DFT results

Q: What does DFT-PBEsol give for Ga2Al2PSb3 in Pm (+1.5% biaxial strain in the (001) plane) (remark: without LO-TO splitting)?
A: The highest phonon wavenumber at q = 0 (without LO–TO splitting) is 382 1/cm.

Q: What does GFN1-xTB (tight binding) give for GaAl2As3 in P3m1 (+1.2% biaxial strain in the (0001) plane) (remark: without LO-TO splitting)?
A: The highest phonon wavenumber at q = 0 (without LO–TO splitting) is 345 1/cm.

Task: estimate the DFT (r2SCAN) result for tetragonal LiBiGe2O6 in P4/mmm (at 3 GPa) (remark: without LO-TO splitting).
Answer: highest phonon wavenumber at q = 0 (without LO–TO splitting) 906 1/cm

Task: estimate the SevenNet-0 (machine-learned potential) result for rhombohedral Ga5P2As2Sb in R3m (remark: without LO-TO splitting).
Answer: highest phonon wavenumber at q = 0 (without LO–TO splitting) 336 1/cm

Q: What does vdW-DF-cx give for Hf2ZrS6 in R-3 (remark: without LO-TO splitting)?
A: The highest phonon wavenumber at q = 0 (without LO–TO splitting) is 329 1/cm.

Q: What does PET-OMat-S (machine-learned potential) give for LaYRh6Sn4 in P6/mmm (remark: without LO-TO splitting)?
A: The highest phonon wavenumber at q = 0 (without LO–TO splitting) is 271 1/cm.

Q: What does DFT-PBE give for RbI3 in I4/mmm (remark: doubtful: it relaxed to a cell whose proportions differ from the given one's by over 8%; without LO-TO splitting)?
A: The highest phonon wavenumber at q = 0 (without LO–TO splitting) is 119 1/cm.

Task: estimate the SevenNet-0+D3(BJ) (machine-learned potential) result for monoclinic ScCu3Al2O6 in C2/m (remark: without LO-TO splitting).
Answer: highest phonon wavenumber at q = 0 (without LO–TO splitting) 706 1/cm

Q: What does DFT-PBE give for SnHfSi2O8 in Cmmm (remark: without LO-TO splitting)?
A: The highest phonon wavenumber at q = 0 (without LO–TO splitting) is 824 1/cm.

In the lab, unstrained InSb (zincblende, F-43m) shows a highest zone-centre phonon of 179.6 cm⁻¹ (300 K, polarized micro-Raman).
Task: estimate the optB88-vdW result for indium antimonide-I (-1% uniaxial strain along [001]) (remark: without LO-TO splitting).
Answer: highest phonon wavenumber at q = 0 (without LO–TO splitting) 170 1/cm

Task: estimate the PET-OMAD-S (machine-learned potential) result for monoclinic TaNbSe5 in Pm (remark: without LO-TO splitting).
Answer: highest phonon wavenumber at q = 0 (without LO–TO splitting) 306 1/cm

Q: What does DFT-PBE give for rock-salt TaC in Fm-3m (remark: without LO-TO splitting)?
A: The highest phonon wavenumber at q = 0 (without LO–TO splitting) is 548 1/cm.

Task: estimate the PW91 result for trigonal Cd3SSeTe in P3m1 (remark: without LO-TO splitting).
Answer: highest phonon wavenumber at q = 0 (without LO–TO splitting) 259 1/cm

In the lab, unstrained SiC (3-layer polytype, F-43m) shows a highest zone-centre phonon of 795 cm⁻¹ (Raman).
Q: What does DFT-PBEsol give for 4H-silicon carbide (-2.4% biaxial strain in the (0001) plane, other dimensions held) (remark: without LO-TO splitting)?
A: The highest phonon wavenumber at q = 0 (without LO–TO splitting) is 941 1/cm.

Task: estimate the DFT (LDA) result for cubic rubidium lead bromide (RbPbBr3) in Pm-3m (at 2 GPa) (remark: without LO-TO splitting).
Answer: highest phonon wavenumber at q = 0 (without LO–TO splitting) 157 1/cm

Task: estimate the LCBOP (force field) result for a two-dimensional structure of carbon (C) (+4.8% uniaxial strain in its plane, at right angles to a shortest lattice vector) (remark: without LO-TO splitting).
Answer: highest phonon wavenumber at q = 0 (without LO–TO splitting) 1510 1/cm